First-principles data

According to GGA-PBE, caesium tetraiodomercurate (space group P2<sub>1</sub>) has a V/N of 55 A^3/atom. Measurements on it find a volume of 50.80 Å³/atom (diffraction).